## Ba3SrGa3Al3O12Te (R3), temperature: 300
Boltzmann equation in the hybrid HSE06 results
HSE06 average phonon linewidth-to-frequency ratio at 300 K: 3.7 %
HSE06 BTE fraction of phonon thermal conductivity arising from intermode tunneling at 300 K: 28.96 %

## GaP (P4_2/mnm)
HSE06 results
lattice contribution to the a-axis thermal conductivity at 300 K (HSE06 + BTE): 51.49 W/m-K
κ_L along b at 300 K (BTE, HSE06): 51.49 W/m-K
lattice thermal conductivity along the c axis at 300 K (BTE, HSE06): 71.13 W/m-K
cutoff MFP giving half of the total lattice thermal conductivity at 300 K by the BTE with the HSE06 hybrid functional: 629.8 nm
mean phonon thermal conductivity κ_ph at 300 K for isotopically pure material (Boltzmann transport, HSE06): 60.69 W/m-K
4-phonon scattering normalised by total scattering for heat-transporting modes at 300 K (phonon Boltzmann equation, HSE06 hybrid DFT): 12.6 %
measured: GaP (F-43m): thermal conductivity = 110 W/(m K) (300 K); GaP (zincblende, F-43m): thermal conductivity = 77 W/(m K) (298 K)